Formula	Symmetry	System	Method	Remark	Result	lab value
SrMg2N2	P-3m1	-	r2SCAN	-	volume 14.3 A^3/atom	-
YIr3B2	P6/mmm	-	PBEsol	-	volume 13.2 A^3/atom	YIr3B2 (C2/m): volume = 13.18 Å³/atom (diffraction)
CsPaO3	Pm-3m, No. 221	-	r2SCAN+rVV10	-	volume 17.2 A^3/atom	-
PbCdI4	C2/m	(201) surface	r2SCAN+rVV10	-	surface energy per unit area 0.20 J/m2	-
Cs3MgCl5	I4/mcm, No. 140	-	a hybrid's calculation of manganese's light (HSE06 ΔSCF on r2SCAN+U's structure, scaled to measurement)	-	photon energy of Mn(II) emission 2.25 eV	-
Na3Ce2Th	P-3m1, No. 164	-	r2SCAN	the magnetic order is undecided	magnetization M 0.47 μB/atom	-
MoNi2P3	P-6m2, No. 187	-	r2SCAN	-	volume 13.0 A^3/atom	-
AlSnTaO6	P42nm, No. 102	ion: Mn4+	r2SCAN+U, scaled to measurement	-	E(²E) of Mn⁴⁺ from r2SCAN+U 1.83 eV	-
Cd4PCl5	C2/m, No. 12	-	r2SCAN+rVV10	-	volume 23.5 A^3/atom	-
YTiO2N	Cc	-	r2SCAN	-	shear modulus G 86 GPa; E 217 GPa	-
TlGaF6	Pmmm, No. 47	-	r2SCAN	-	splitting between the top two valence bands at the VBM 0.21 eV; minimum energy separation to the next conduction band for states near the CBM 3.86 eV; smallest separation ΔE_min to the next band for near-edge hole states 0.11 eV	-
Ba2CuO2Cl	R-3m	(10-11) surface	r2SCAN+rVV10	-	surface energy per unit area 0.70 J/m2	-